Within SCAN, In3GaN3Sb in Pmm2, #25 is found to have a theoretical band gap of 0.00 eV.

Within r²SCAN, a freestanding sheet of HfZrTaS6 is found to have a theoretical band gap of 0.00 eV.

anatase-type ZrO2 was studied in GW (G0W0 from PBE), where its theoretical band gap equals 5.65 eV. Measurements on ZrO2 (phase not stated) find a band gap of 5.8 eV.

Within r²SCAN, famatinite Cu3SbS4 (under biaxial strain of +1% in the (001) plane) is found to have a theoretical band gap of 0.00 eV. Experiment gives unstrained Cu3SbS4 (famatinite, I-42m) a band gap of 0.74 eV (298 K).

Within PBEsol0, LaYO3 in P3m1 is found to have a theoretical band gap of 6.21 eV.

Ge4ScBi3Te10 in Pm, #6 was studied in r2SCAN0 (remark: doubtful), where its theoretical band gap equals 1.76 eV.

Within GW (G0W0 from PBE), ordered PbS0.5Se0.5 in P4/nmm, #129 is found to have a theoretical band gap of 0.71 eV. When PbS0.5Se0.5 (alloy, Fm-3m) is measured, the band gap is 0.33 eV (300 K).

Within LDA, Nb2S3Se in P3m1 (at 1.5 GPa) is found to have a theoretical band gap of 0.00 eV.

Within PBE, ordered Sn0.2Ge0.4Si0.4 in R3m, #160 (at a pressure of 1 GPa) is found to have a theoretical band gap of 0.00 eV.

In3NPSb in P3m1 was studied in LAK, where its theoretical band gap equals 0.00 eV.

Cs2AgBiCl6 double perovskite (under biaxial strain of -1.2% in the (111) plane) was studied in PBE, where its theoretical band gap equals 1.81 eV. In the lab, unstrained Cs2AgBiCl6 (double perovskite, Fm-3m) shows a band gap of 2.77 eV.

Within HSE06, SnO2 in P3_121, #152 is found to have a theoretical band gap of 3.49 eV. Experimentally, SnO2 (rutile, P42/mnm) has a band gap of 3.7 eV.

Within HSE06, tetragonal perovskite BaTiO3 is found to have a theoretical band gap of 3.31 eV. As measured, it has a band gap of 3.3 eV (tetragonal).

Within HSE06@PBE, W2S3Se in P3m1 (+0.5% biaxial strain in the (0001) plane) is found to have a theoretical band gap of 1.27 eV.

Within PBE0@PBE, a sheet of AlN (-0.8% uniaxial strain along a shortest lattice vector) is found to have a theoretical band gap of 4.83 eV.

TeSe in P3_221, #154 was studied in LDA (remark: doubtful: the gap is so narrow that the bands may be crossed or inverted), where its theoretical band gap equals 0.02 eV. In experiments on Se0.5Te0.5 (alloy, P3121), the optical gap is 0.75 eV (approximate, nominal composition, optical absorption).